Computed values

compound	space group	case	method	remark	result	expt.
Ni3Sn4	C2/m, monoclinic	-2% isotropic strain within the (100) plane	DFT-PBEsol	-	cell parameter a 12.31 angstrom; unit-cell parameter b 3.953 angstrom; lattice parameter c 5.084 angstrom; volumetric mass density 9.014 g/cm³; ⟨dNN⟩ 2.545 angstrom; shortest Ni–neighbor distance in the first coordination shell 2.508 angstrom	Ni3Sn4 (C2/m): a = 12.214, b = 4.06, c = 5.219 Å (diffraction, on the paper's own axes); unstrained Ni3Sn4 (C2/m): density = 8.65 g/cm³ (298 K)
Pt3NiGe2Si2	Pm	+2% biaxial strain in the (100) plane	DFT-PBEsol	-	cell parameter a 5.368 angstrom; unit-cell parameter b 3.667 angstrom; lattice parameter c 6.157 angstrom; volumetric mass density 11.58 g/cm³; ⟨dNN⟩ 2.412 angstrom; shortest Si–neighbor distance in the first coordination shell 2.357 angstrom	-
Co3PtPd8Ni4	R3m, rhombohedral	-	DFT-PBEsol	-	cell parameter a 2.660 angstrom; lattice parameter c 101.9 angstrom; volumetric mass density 11.64 g/cm³; ⟨dNN⟩ 2.549 angstrom; shortest Pd–neighbor distance in the first coordination shell 2.565 angstrom; maximum first-shell bond length around palladium 2.800 angstrom	-
Fe2Se3O9	P6_3/m, hexagonal	under uniaxial strain of -1.5% in the [0001] direction	DFT-r2SCAN	not the ground state	cell parameter a 7.928 angstrom; lattice parameter c 7.236 angstrom; volumetric mass density 4.154 g/cm³; ⟨dNN⟩ 1.737 angstrom; shortest Se–neighbor distance in the first coordination shell 1.696 angstrom; maximum first-shell bond length around selenium 1.734 angstrom	unstrained Fe2Se3O9 (P63/m): a = 7.872, c = 7.326 Å (single crystal, single-crystal X-ray diffraction)